Calculated properties

* spinel magnesium chromite: BEEF-vdW atomic volume 11 A^3/atom [expt.: volume 10.33 Å³/atom (diffraction)]
* cubic mercury(II) fluoride: OFR2 atomic volume 14 A^3/atom [expt.: volume 14.17 Å³/atom (diffraction)]
* monoclinic CuF2 [P21/c]: PBEsol atomic volume 12 A^3/atom [expt.: volume 11.45 Å³/atom (diffraction)]
* tetragonal iron monotelluride [P4/nmm, #129]: RPBE atomic volume 33 A^3/atom [expt.: FeTe (P63/mmc): volume 17.67 Å³/atom (diffraction)]
* MnPd [Pm-3m]: vdW-DF-cx atomic volume 14 A^3/atom [expt.: volume 15.63 Å³/atom (diffraction)]
* gray arsenic [R-3m, #166]: LAK (remark: it relaxed far from the starting structure) atomic volume 29 A^3/atom [expt.: volume 21.30 Å³/atom (4 K, diffraction)]
* C15 LaRh2 [Fd-3m]: r2SCANh atomic volume 18 A^3/atom [expt.: volume 18.63 Å³/atom (diffraction)]
* zinc dibromide [I4$_{1}$/acd, #142]: PBE0 (remark: it relaxed far from the starting structure) atomic volume 36 A^3/atom [expt.: volume 29.42 Å³/atom (diffraction)]
* NbI5 [P-1]: PBE atomic volume 47 A^3/atom [expt.: volume 37.95 Å³/atom (diffraction)]
* D024 TiPd$_{3}$ [P6$_{3}$/mmc, #194]: optB86b-vdW atomic volume 15 A^3/atom [expt.: TiPd3 (Pm-3m): volume 13.94 Å³/atom (diffraction)]
* strontium yttrium niobate [P2$_{1}$/c, #14]: BLYP atomic volume 15 A^3/atom [expt.: volume 14.05 Å³/atom (293 K, diffraction)]
* tetragonal CsPb$_{2}$Br$_{5}$: revTPSS atomic volume 36 A^3/atom
* hexagonal hafnium diboride: HSEsol atomic volume 10 A^3/atom [expt.: volume 9.90 Å³/atom (diffraction)]
* calcite-type magnesium carbonate: MACE-MPA-0 (a learned potential that was trained on PBE), at its own relaxed structure and not DFT's atomic volume 10 A^3/atom [expt.: volume 9.31 Å³/atom (297 K, diffraction)]
* distorted inverse spinel lithium copper vanadate: PBE+D3 atomic volume 10 A^3/atom [expt.: volume 10.26 Å³/atom (diffraction)]
* K2EuGeSe5 [P21/c]: rVV10 atomic volume 29 A^3/atom [expt.: volume 29.22 Å³/atom (167 K, diffraction)]
* C15 cerium dialuminide: r2SCAN+rVV10 atomic volume 21 A^3/atom [expt.: volume 21.74 Å³/atom (diffraction)]
* europium(II) tungstate [I4$_{1}$/a, #88]: r2SCAN+rVV10 atomic volume 14 A^3/atom
* NaInO2 [R-3m]: B3LYP atomic volume 13 A^3/atom
* chromium aluminum carbide MAX phase: PBE+D3 atomic volume 11 A^3/atom
* tetragonal lead titanium oxide [P4mm, #99]: AM05 atomic volume 13 A^3/atom [expt.: volume 12.66 Å³/atom (90 K, diffraction)]
* ordered GaSn$_{0.5}$Ge$_{0.5}$S$_{3}$ [Fdd2, #43]: LDA atomic volume 22 A^3/atom [expt.: volume 23.79 Å³/atom (298 K, diffraction)]
* AlTi$_{4}$N$_{3}$ [P6$_{3}$/mmc, #194]: PBE0 atomic volume 11 A^3/atom [expt.: volume 11.33 Å³/atom (diffraction)]
* potassium disilicate [Cc, #9]: rev-vdW-DF2 atomic volume 15 A^3/atom [expt.: volume 15.15 Å³/atom (150 K, diffraction)]
* beta-gallium(II) sulfide [P6$_{3}$/mmc, #194]: PBE0 atomic volume 24 A^3/atom [expt.: volume 21.57 Å³/atom (diffraction)]
* 1T-vanadium diselenide: revTPSS atomic volume 20 A^3/atom
* Pb$_{4}$V$_{2}$O$_{4}$(Se$_{2}$O$_{5}$)(SeO$_{3}$)$_{4}$ [Fdd2, #43]: PBE+D3 (remark: D3 may have made this false) atomic volume 16 A^3/atom [expt.: volume 15.07 Å³/atom (296 K, diffraction)]
* 1T-ZrS2 [P-3m1]: PET-OMat (a learned potential that was trained on PBE), at its own relaxed structure and not DFT's atomic volume 25 A^3/atom
* AlB2-type NbB2 [P6/mmm]: PET-OMATPES (a learned potential that was trained on r2SCAN), at its own relaxed structure and not DFT's atomic volume 9 A^3/atom
* CsCl-type ScPd: SCAN atomic volume 18 A^3/atom [expt.: volume 17.69 Å³/atom (diffraction)]
* Pb$_{2}$(VO)$_{3}$(SeO$_{3}$)$_{5}$ [Pnma, #62]: BLYP (remark: it relaxed far from the starting structure) atomic volume 17 A^3/atom [expt.: volume 14.74 Å³/atom (293 K, diffraction)]
* orthoferrite YbFeO3 [Pnma]: r2SCAN atomic volume 11 A^3/atom [expt.: volume 11.01 Å³/atom (diffraction)]